RPBE gives rutile stannic oxide (ε_biax = -3% in the (001) plane) a lowest optical phonon at the zone centre (negative if imaginary) of 88.47 cm⁻¹.

DFT (PBE) gives AlAsInP (No. 25) (ε_biax = -3% in the (001) plane) an energy relative to the unstrained cell of 14.65 meV/atom and a mean in-plane stress, positive in tension of -3.173 GPa.

rSCAN gives HfSe₈Sn₃ (No. 221) (pressure: 8 GPa) a calculated band gap of 0.00 eV.

DFT (PBE) predicts that BiCd₂ (No. 194) (pressure: 6 GPa) has a lattice constant a of 5.251 Å, a lattice constant c of 6.054 Å, a density of 9.964 g/cm³ and a mean distance to the nearest neighbour of 3.027 Å.

DFT (PBE) predicts that Cu₂Ga₂S₃Se (No. 5) (ordered, space group C2, 42% unlike pairs) has a calculated band gap of 0.66 eV. Measurements on CuGaS1.5Se0.5 (alloy, I-42d) find an optical gap of 2.14 eV (absorption).

SevenNet-0 (machine-learned potential) gives CoTaW₂ (No. 216) (remark: not the ground state; without LO-TO splitting) a highest zone-center phonon of 133 cm-1.

DFT (r2SCAN) predicts that ordered Mg₀.₅Zn₀.₅O (No. 160) (under biaxial strain of -2.25% in the (101̄0) plane, other dimensions fixed) has a calculated band gap of 2.28 eV. Experiment gives Mg0.5Zn0.5O (alloy, P63mc) a band gap of 4.5 eV (film).

GLLB-SC gives Zr3TiO8 (C222) (-0.75% biaxial strain in the (100) plane) a calculated smallest direct gap of 5.472 eV.

r2SCANh predicts that InAu7O4 (C2/m) has a calculated smallest direct gap of 1.453 eV.

MACE-MPA-0 (machine-learned potential) predicts that cubic Laves phase Ir₂Y (under biaxial strain of -1.5% in the (001) plane, other dimensions fixed) has a lowest optical phonon at the zone centre (negative if imaginary) of 77.97 cm⁻¹.

DFT (PBEsol) predicts that manganese disulfide (MnS₂) (No. 205) (↑↓↑↓ spin stacking of (001) planes) has a volume of 13.5 Å³/atom.

DFT (PBE) predicts that BaCu₅Fe₄Sn₄ (No. 140) has a calculated gap between filled and empty bands at the mesh's k-points, which can be wider than the band gap (0 if under 0.1 eV) of 0.00 eV.

DFT (r2SCAN) predicts that ordered Zr₀.₅Ti₀.₅Si₂ (No. 59) (ε_biax = +2% in the (010) plane) has a volume of 16.0 Å³/atom.

DFT (PBE) gives HgSe₂Te₂Zn₃ (No. 156) (ε_biax = -3% in the (0001) plane) a strain normal to the (0001) plane of 1.940 %.

DFT (PBEsol) gives AlIn2Ga3As6 (Cm) (+2.4% shear strain between [001] and [010]) (remark: doubtful: the gap is so narrow that the bands may be crossed or inverted) a calculated band gap of 0.03 eV.

r2SCAN+D3(BJ) predicts that moschelite (mercury(I) iodide) has a volume of 35.8 Å³/atom. When it is measured, the volume is 34.92 Å³/atom (150 K, diffraction).